Computed values

PBEsol predicts that orthorhombic PtSi (Pnma, No. 62) has an a-axis length of 5.573 angstrom, a unit-cell edge length b of 3.610 angstrom, a c-axis lattice parameter of 5.923 angstrom, a density of 12.44 g/cm^3, a mean nearest-neighbour distance of 2.422 angstrom and a d_min(Pt–any atom) of 2.422 angstrom. Experiment gives it a = 5.61, b = 3.6, c = 5.95 Å (powder, X-ray diffraction, on the paper's own axes) and a density of 12.394 g/cm³ (MnP type, X-ray density).
PBEsol predicts that monoclinic HfCaH6 (C2/m, No. 12) has a cell volume per atom of 8 Å³/atom.
LDA+SOC gives trigonal WTaS3Se (P3m1, No. 156) a DOS near EF (about ±0.2 eV) of 0.398 states/eV per atom.
PBEsol gives Sr2HfPbO6 (P4/m) a computed bandgap of 1.6 eV.
PBEsol predicts that pyrite CoS2 (remark: doubtful) has an E_form of -0.5 eV per atom. In the lab, CoS2 (Pa-3) shows a formation enthalpy of -153.13 kJ/mol (298 K).
LDA predicts that monoclinic Bi2Mg2O7 (C2/m, No. 12) (remark: doubtful) has a harmonic average of the effective mass of holes over crystal directions of 4.432 mₑ.
PBE gives GaAl3As4 (P2/m) (-1% biaxial strain in the (100) plane) a DOS near EF (about ±0.2 eV) of 0.325 states/eV per atom, an E(ε) − E(0) of 1.639 meV atom⁻¹ and an average in-plane stress (tensile positive) of -1.255 GPa.
PBEsol predicts that 3C-SiC (F-43m) (+2.25% biaxial strain in the (110) plane, other dimensions held) has a relative permittivity εr (electronic contribution, averaged over directions) of 7.255 and a n_avg (long-wavelength limit, mean over directions) of 2.693. Measurements on unstrained SiC (3C, F-43m) find an electronic permittivity of 6.52 (index squared extrapolated to zero photon energy, refractive index extrapolation) and a refractive index of 2.6916 (at 498 nm).
RPBE gives tetragonal Cd4MgO5 (I-4, No. 82) a harmonic average of the effective mass of holes over crystal directions of 0.325 mₑ.
PBEsol gives Pt3SSe5 (P3m1) (+1.5% biaxial strain in the (0001) plane) a DOS near EF (about ±0.2 eV) of 0.224 states/eV per atom.
SevenNet-l3i5 (machine-learned potential) gives rhombohedral Co4SiGe3 (R3, No. 146) a C44 of 45.28 GPa, a Poisson's ratio νH in the Hill approximation of 0.348, an isotropic aggregate VP of 5.381 km/s, a polycrystalline transverse sound velocity of 2.596 km/s and a ΘD (elastic) of 378.6 K.
r²SCAN predicts that triclinic WNb2TaO8 (P-1, No. 2) (-3% axial strain in the [010] direction) has a cell volume per atom of 11 Å³/atom.
rev-vdW-DF2 predicts that monoclinic WNbTe4 (Cm, No. 8) has an average of the 3 shortest interatomic distances from the Te site of 2.771 angstrom.
HSE06@PBE predicts that cubic MgCaBaTeO6 (F-43m, No. 216) (lattice fixed to that of BaSrMgTeO6) has a computed bandgap of 4.0 eV.
PBE+D3(BJ) gives trigonal InAuSSe (P3m1, No. 156) a density of 6.741 g/cm^3, a mean nearest-neighbour distance of 2.508 angstrom, an a-axis length of 4.197 angstrom and a mean radius of the first coordination shell around the indium site of 2.465 angstrom.
r²SCAN gives CsCl-type YAg (remark: without LO-TO splitting) a top zone-centre optical mode of 122 cm^-1.
PBE gives Pb2Sn2SeSTe2 (Pm) (-0.5% biaxial strain in the (001) plane) a longest Pb bond length in the first coordination shell of 3.423 angstrom and a lattice strain perpendicular to the (001) planes of 0.569 %.
PBE gives AuAlSSe (Cc) (on the lattice of AgAlSSe) a harmonic average of the effective mass of holes over crystal directions of 0.630 mₑ.
PBE predicts that rhombohedral MoTaC2 (R-3m, No. 166) has an a-axis length of 3.135 angstrom, a c-axis lattice parameter of 15.23 angstrom, a density of 11.56 g/cm^3, a mean nearest-neighbour distance of 2.210 angstrom, a minimum first-shell distance around C of 2.210 angstrom and a longest C bond length in the first coordination shell of 2.211 angstrom.
revTPSS predicts that tetragonal KSbF6 (P4_2/mcm, No. 132) (under 2.5 GPa) has a harmonic average of the effective mass of holes over crystal directions of 5.385 mₑ.
PBEsol predicts that cubic WO3 (Pm-3m, No. 221) (-1% axial strain in the [110] direction) has a cell volume per atom of 14 Å³/atom. Experiment gives unstrained WO3 (P21/c) a volume of 13.22 Å³/atom (diffraction).
HSE06@PBE predicts that scheelite WSrO4 (biaxially strained by -4.5% in the (001) plane) has a computed bandgap of 6.4 eV.
CHGNet 0.3.0 (machine-learned potential) predicts that tetragonal Al3Ni2Co (P4/mmm, No. 123) has a cell volume per atom of 12 Å³/atom.
PBE+D4 gives rhombohedral Hg2PBr (R3m, No. 160) a DOS near EF (about ±0.2 eV) of 0.129 states/eV per atom.
PBEsol predicts that a sheet of PtSn2S2Se4 (strained +1.6% along both in-plane axes) has an E(ε) − E(0) of 5.142 meV atom⁻¹ and an avg. in-plane σ2D (tension > 0) of 1.357 N/m.
MACE-MPA-0 (machine-learned potential) gives rhombohedral Ga3InSb4 (R3m, No. 160) (remark: without LO-TO splitting) a top zone-centre optical mode of 196 cm^-1.
PBE gives CsCl-type RuTi (remark: without LO-TO splitting) a top zone-centre optical mode of 220 cm^-1.
r²SCAN gives triclinic Al2GaInN4 (P1, No. 1) an E_form of -0.9 eV per atom.
PBE predicts that tetragonal MoW3O12 (P4/mmm, No. 123) has a cell volume per atom of 14 Å³/atom.
GFN1-xTB (tight binding) predicts that h-BN has a computed bandgap of 3.3 eV. Experiment gives it a band gap of 6.4 eV (hexagonal, approximate).
PBE gives hexagonal Fe6TiGe6 (P6/mmm, No. 191) a magnetic moment of 0.9 μB/atom.
MACE-MPA-0 (machine-learned potential) predicts that tetragonal Hf3CaBa2O9 (P4/mmm, No. 123) has a lowest optical phonon frequency at Γ (imaginary shown as negative) of -131.0 cm^-1.